First-principles data

NdPb2VO6 (C2/c) by PBE+U => average volume per atom 14.6 Å^3/atom
Sn9C (Cm) by PBEsol => average volume per atom 30.1 Å^3/atom
titania (P42/nmc) by PBE (remark: without LO-TO splitting) => highest-frequency Γ mode without LO–TO splitting 633 cm^-1; vs observed: TiO2 (rutile, P42/mnm): highest zone-centre phonon 826 cm⁻¹ (Raman)
YScAlN3 (C2/m), uniaxial strain ∥ [001]: +1.2% by MACE-MPA-0 (machine-learned potential) => strain energy E_s 0.910 meV/atom, uniaxial stress (+ tensile, − compressive) 2.020 GPa
ST12 carbon by PBEsol => calculated band gap 4.89 eV; vs observed: C (phase not stated): band gap 5.5 eV (293 K, insulating carbon)
HgCdSTe (R3m), -1.5% equibiaxial strain in (10-10) by PBEsol => average volume per atom 29.0 Å^3/atom
AgAl (Pm) by MS2 => D(E) averaged from about 0.2 eV below to about 0.2 eV above E_F 0.277 states/eV per atom
ordered In0.5Ga0.5Sb (R-3m) by r²SCAN => average volume per atom 25.9 Å^3/atom
HfCoSi (F-43m) by r²SCAN => magnetic moment 0.33 μ_B/atom
InAlBN3 (P3m1) by PET-OMat-S (machine-learned potential) => average volume per atom 10.8 Å^3/atom
CaHgCl4, 2D form by HSE06@PBE => calculated band gap 3.88 eV
ZrGeSi2O8 (P3), under 4 GPa pressure by PBE => average electron effective mass 0.68 mₑ